Simulation summary

When H substituting for O in anatase TiO2 (I41/amd) (2.78% H) is calculated with r2SCAN, the unit-cell parameter a is 3.787 angstrom, the lattice constant c is 9.537 angstrom, the ⟨d⟩ from the doped site to its 3 NNs is 2.042 angstrom and the relative change in volume per atom is -0.023 %. When CaNiN (P42/mmc, #131) is calculated with r2SCAN, the unit-cell parameter a is 3.528 angstrom and the lattice constant c is 7.022 angstrom. In experiments on CaNiN (P42/mmc), a = 3.581, c = 7.01 Å (powder X-ray diffraction). When a Se substitutional on I (Se_I) in LiI (Fm-3m, #225) (1 in 27) is calculated with r2SCAN, the unit-cell parameter a is 5.975 angstrom, the ⟨d⟩ from the doped site to its 6 NNs is 2.712 angstrom and the relative change in volume per atom is -1.071 %. When HfZr2TiO8 (Imm2, #44) is calculated with r2SCAN, the unit-cell parameter a is 6.772 angstrom, the length of lattice vector b is 6.774 angstrom, the lattice constant c is 6.353 angstrom, the density is 6.117 g/cm³, the average nearest-neighbour interatomic distance is 2.018 angstrom and the shortest interatomic distance d_min is 1.965 angstrom. When CdZn6O7 (Imm2, #44) is calculated with r2SCAN, the unit-cell parameter a is 3.257 angstrom, the length of lattice vector b is 23.03 angstrom and the lattice constant c is 4.603 angstrom. When a Mn substitutional on Cd (Mn_Cd) (site 1 of 6) in Cd8S5SeTe2 (Pmm2, #25) (1 in 16) is calculated with r2SCAN, the unit-cell parameter a is 4.306 angstrom, the length of lattice vector b is 8.612 angstrom, the lattice constant c is 12.00 angstrom, the ⟨d⟩ from the doped site to its 4 NNs is 2.585 angstrom and the relative change in volume per atom is -0.820 %. We ran PBEsol on BaCu3O4 (Cmmm, #65) and found that its unit-cell parameter a is 5.469 angstrom, its length of lattice vector b is 10.94 angstrom and its lattice constant c is 3.932 angstrom. In the lab, BaCu3O4 (Cmmm) shows a = 5.54, b = 10.97, c = 3.94 Å (diffraction, on the paper's own axes). We ran r2SCAN on La3In3Ga (P-1, #2) and found that its unit-cell parameter a is 4.620 angstrom, its length of lattice vector b is 6.443 angstrom and its lattice constant c is 15.23 angstrom. When an Y substitutional on Nb (Y_Nb) in A15 Nb3Au (1 in 24) is calculated with r2SCAN, the unit-cell parameter a is 5.245 angstrom, the ⟨d⟩ from the doped site to its 14 NNs is 3.112 angstrom and the relative change in volume per atom is 1.589 %. We ran r2SCAN on Ga2Al4As5Sb (R3) and found that its unit-cell parameter a is 7.030 angstrom and its lattice constant c is 20.06 angstrom. We ran r2SCAN on Cd3ZnS4 (Cc, #9) and found that its unit-cell parameter a is 14.10 angstrom, its length of lattice vector b is 8.142 angstrom and its lattice constant c is 7.025 angstrom. We ran r2SCAN on an I substitutional on Te (I_Te) in Ga4SnSb2Te (I-42m, #121) (1 in 4) and found that its unit-cell parameter a is 6.207 angstrom, its lattice constant c is 12.47 angstrom, its ⟨d⟩ from the doped site to its 4 NNs is 2.980 angstrom and its relative change in volume per atom is 2.176 %.